Calculated properties

[MACE-MPA-0 (machine-learned potential)] GaSe (gallium selenide), two-dimensional structure, ε_biax = -0.8% in plane: energy relative to the unstrained cell = 1.147 meV/atom, mean in-plane stress, positive in tension = -0.741 N/m
[WC] Cu2InAlO4 (copper indium aluminum oxide) (space group P-3m1): shear modulus (Hill average) = 44.91 GPa, Young's modulus (Hill average) = 122.6 GPa, elastic constant C11 = 204.1 GPa, elastic constant C12 = 84.42 GPa, elastic constant C13 = 107.0 GPa
[HSE06@PBE] WMoS3Se (space group P3m1), [0001] axis strained uniaxially by -3%: calculated band gap = 1.03 eV
[GGA-PBEsol] rock-salt HoN: volume = 13.7 Å³/atom; vs expt.: volume 14.44 Å³/atom (diffraction)
[GGA-PBEsol] Ag5CuIn2 (space group Pmm2): density of states within about 0.2 eV of the Fermi level = 0.320 states/eV per atom
[GGA-PBEsol] B2 CoFe (space group Pm-3m): net magnetic moment = 2.29 μB/atom; vs expt.: saturation moment per atom 2.42 μB (ordered alloy)
[GGA-PBEsol] CdZnHg2Te4 (space group P-42m), +2% uniaxial strain along [001]: calculated band gap = 0.00 eV
[GGA-PBEsol] CrFeHgZn intermetallic (space group P4mm) (remark: not the ground state): volume = 14.7 Å³/atom
[GGA-PBE] hexagonal perovskite CsMgCl3: density = 2.908 g/cm³, mean distance to the nearest neighbour = 2.761 Å, lattice constant a = 7.450 Å, lattice constant c = 6.261 Å, mean distance from the Mg site to its 6 nearest neighbours = 2.519 Å; vs expt.: density 3.09 g/cm³ (hexagonal, CsNiCl3 type, single crystal, X-ray density), a = 7.269, c = 6.187 Å (hexagonal, CsNiCl3 type, single crystal, X-ray diffraction)
[AM05] HfTa (space group P4/mmm) (remark: without LO-TO splitting): highest zone-center phonon frequency = 99 cm-1
[AM05] RuPtAgAl intermetallic (space group F-43m): formation energy = -0.14 eV/atom
[HSE] ordered Cd0.5Zn0.5Bi2 (space group F222): calculated band gap = 0.00 eV